Simulation summary

PBE gives TmNi3RuB4 (thulium nickel ruthenium boride) in #31 a ΔE_f of -0.46 eV/atom.
r2SCAN gives Ru2HfSi (ruthenium hafnium silicide) in #225 a total magnetic moment per atom of 0.00 μB/atom.
PBE predicts that Lu3O3(BO3) in #2 has a ΔE_f of -3.21 eV/atom.
r2SCAN gives Pa4UOs3 in Im-3m a mean atomic volume of 20.4 Å^3/atom.
r2SCAN gives Cs2LiYH6 (cesium lithium yttrium hydride) in #225 a total magnetic moment per atom of 0.00 μB/atom.
PBE predicts that Ba2YGaTe5 (barium yttrium gallium telluride) in #36 has a mean atomic volume of 36.5 Å^3/atom. As measured, it has a volume of 34.73 Å³/atom (153 K, diffraction).
PBE+U predicts that trirutile LiMgFeF6 in #102 has a ΔE_f of -3.16 eV/atom.
r2SCAN predicts that intermetallic TiNi2Cd in #225 has a total magnetic moment per atom of 0.00 μB/atom.
r2SCAN predicts that Sc2Pt2Al in Immm has a ρ of 9.24 g/cm^3, an E_hull (compound itself excluded from the hull) of 64 meV/atom, a cohesive energy of the solid of 5.80 eV/atom and a density of states at the Fermi level of 0.51 per eV per atom.
PBE gives Rb2SrCaF6 in Fm-3m a total magnetic moment per atom of 0.00 μB/atom.
r2SCAN predicts that intermetallic Cs2LiLaBi2 in #72 (spin-unpolarized) has a ΔE_f of -0.77 eV/atom.
r2SCAN predicts that Tl3ReO2(CN)4 in #2 has a ΔE_f of -0.15 eV/atom.
r2SCAN+U predicts that Na7Mn2Cl8F3 in R-3m has an E_hull (compound itself excluded from the hull) of 57 meV/atom.
HSE06 gives SmAsTe in #62 (remark: 4f levels left out) a calculated band gap E_g of 0.46 eV.
HSE06 gives Li2CrO4 (lithium chromium oxide) in #31 a calculated minimum direct energy gap of 4.52 eV.
r2SCAN+D4 predicts that (PCl3)(POBr3) in #2 has a total magnetic moment per atom of 0.00 μB/atom.
r2SCAN+U+rVV10 predicts that ordered WI1.5Cl1.5 in #189 has a calculated band gap E_g of 3.22 eV.
PBE gives intermetallic MgFeCo2 in #225 a mean atomic volume of 12.3 Å^3/atom.
r2SCAN+U predicts that AlVF6 (aluminum vanadium fluoride) in #148 has a calculated minimum direct energy gap of 1.93 eV.
a fit to the RPA's screening (on r2SCAN's bands) gives HgS (mercury sulfide) in #62 a range-separation parameter of the model dielectric function of 1.26 Å⁻¹.
r2SCAN gives GdPdAs (gadolinium palladium arsenide) in #160 a ρ of 8.97 g/cm^3, an E_hull (compound itself excluded from the hull) of 61 meV/atom, a cohesive energy of the solid of 4.87 eV/atom and a density of states at the Fermi level of 0.11 per eV per atom.
r2SCAN predicts that CaBe3O4 (calcium beryllium oxide) in #5 has a ρ of 2.69 g/cm^3 and a cohesive energy of the solid of 5.94 eV/atom.
PBE gives MnP in P213 a calculated minimum direct energy gap of 0.51 eV.
r2SCAN+rVV10 predicts that BaSrOI2 in #46 has a total magnetic moment per atom of 0.00 μB/atom.
r2SCAN predicts that intermetallic ScNbPt2Sn2 in #122 has a total magnetic moment per atom of 0.00 μB/atom.
HSE06 gives Na6HfO5 (sodium hafnium oxide) in #107 a total magnetic moment per atom of 0.00 μB/atom.
r2SCAN predicts that TaWOs in I4mm has a mean atomic volume of 16.0 Å^3/atom.
r2SCAN gives CsIn3O5 in Pnma a mean atomic volume of 15.7 Å^3/atom.
PBE gives NiCl3 (nickel chloride) in #167 a mean atomic volume of 20.1 Å^3/atom.
HSE06 gives Li2ZnGeSe4 in Pc a calculated minimum direct energy gap of 2.96 eV. When it is measured, the band gap is 2.5 eV (monoclinic, approximate value).
r2SCAN predicts that CuTcO4 in R3 has a total magnetic moment per atom of 0.00 μB/atom.
r2SCAN+rVV10 gives ordered Cs0.5Rb0.5PaS3 in #123 a mean atomic volume of 29.0 Å^3/atom.